First-principles data

At the DFT-PBEsol level, silver aluminum selenide (AgAlSe2) (Pm, monoclinic) shows an atomic volume of 22.2 Å^3/atom. When AgAlSe2 (I-42d) is measured, the volume is 23.83 Å³/atom (diffraction).

According to HSE06@PBE, Mg2Cd3ZnTe6 (C222) (+1% uniaxial strain along [100], other dimensions held) has a calculated band-gap energy of 1.94 eV.